According to BEEF-vdW, InAl3Sb3As [P3m1] has a volume of 30 Å³/atom.
At the DFT-PBEsol level, Nb3WO6 [R3] shows a volume of 11 Å³/atom.
At the rev-vdW-DF2 level, Ga₃SbNAs₃ [Pmm2, orthorhombic] shows a volume of 22 Å³/atom.
At the r²SCAN+SOC level, Ag₃Cu₃Mo₂ [Amm2, orthorhombic] shows a volume of 15 Å³/atom.
At the DFT-PBEsol level, In6N3PAs2 [P31m] (at 6 GPa) shows a volume of 20 Å³/atom.
At the r²SCAN+rVV10 level, Zn₃Ag₂Mg [P6/mmm, hexagonal] shows a volume of 17 Å³/atom.
At the PET-OMAD-S (machine-learned potential) level, Ta₂Ba₂O₇ [C2/m, monoclinic] shows a volume of 20 Å³/atom.
Experiment gives Lu (P63/mmc) a volume of 29.69 Å³/atom (diffraction). According to hybrid DFT (HSE06), Lu [P63/mmc] has a volume of 31 Å³/atom.
According to r²SCAN+D3(BJ), SnHfS₂Te₂ [P3m1, trigonal] has a volume of 27 Å³/atom.
According to r²SCAN+SOC, SiC₂As₄ [Pn3̄m, cubic] has a volume of 70 Å³/atom.
Experiment gives PbO (P4/nmm) a volume of 19.88 Å³/atom (300 K, diffraction). At the vdW-DF3-opt1 level, alpha-PbO [P4/nmm] shows a volume of 20 Å³/atom.
According to hybrid DFT (HSE06), HgBaAsH [P4/nmm, tetragonal] (remark: doubtful: it relaxed to a cell whose proportions differ from the given one's by over 8%) has a volume of 23 Å³/atom.
According to DFT (r2SCAN), HfTa2NbC4 [Pmmm] has a volume of 11 Å³/atom.
According to PET-OMat-S (machine-learned potential), Zn₂AgHf [Fm3̄m, cubic] has a volume of 17 Å³/atom.
According to DFT (r2SCAN), Ga₂TiIn [P4/mmm, tetragonal] has a volume of 17 Å³/atom.
At the PBEsol+D3(BJ) level, F [C2/m, monoclinic] (at 4.5 GPa) shows a volume of 11 Å³/atom.
At the DFT-PBEsol level, MoTiC₂ [R3m, rhombohedral] shows a volume of 10 Å³/atom.
According to DFT-PBEsol, K₂RbH₂F [I4/mmm, tetragonal] has a volume of 22 Å³/atom.
According to DFT-PBEsol, Nb2Ru3Sn2 [R3m] has a volume of 17 Å³/atom.
At the DFT-PBEsol level, RhTeS₂ [C2/m, monoclinic] ((001) plane strained biaxially by +0.8%) shows a volume of 21 Å³/atom.
At the DFT (r2SCAN) level, AgNi2Si [I4/mcm] shows a volume of 13 Å³/atom.
In the lab, MgSiO3 (Pbca) at ambient pressure shows a volume of 10.39 Å³/atom (diffraction). According to rigid-ion Morse (force field), MgSiO₃ [R32, rhombohedral] (at 2 GPa) has a volume of 9 Å³/atom.
According to DFT-PBEsol, Al₄Pt₂MoTa [Pmmm, orthorhombic] has a volume of 15 Å³/atom.
At the optB88-vdW level, TiP₂O₆F₂ [P3̄m1, trigonal] ((0001) plane strained biaxially by -1.5%) (remark: doubtful: it relaxed to a cell whose proportions differ from the given one's by over 8%) shows a volume of 12 Å³/atom.
At the HISS level, MoNiCu2 [P4mm] shows a volume of 12 Å³/atom.
According to PET-OMat-S (machine-learned potential), W2GeC [P63/mmc] has a volume of 14 Å³/atom.
According to r²SCAN-L, AgPtIn₂ [P4/mmm, tetragonal] has a volume of 19 Å³/atom.
According to DFT (r2SCAN), BiSb₃O₈ [C2, monoclinic] ((001) plane strained biaxially by +2%) has a volume of 13 Å³/atom.
According to HSE12s, SnGaTi₄ [P6̄m2, hexagonal] ((112̄0) plane strained biaxially by -4.5%) has a volume of 16 Å³/atom.
According to AM05, CuAgTi [I4mm, tetragonal] has a volume of 15 Å³/atom.
According to SevenNet-0 (machine-learned potential), AgCoTe₄ [P2/m, monoclinic] has a volume of 27 Å³/atom.
According to r²SCAN+D3(BJ)-ATM, BeRb₄P₂ [R3̄m, rhombohedral] has a volume of 35 Å³/atom.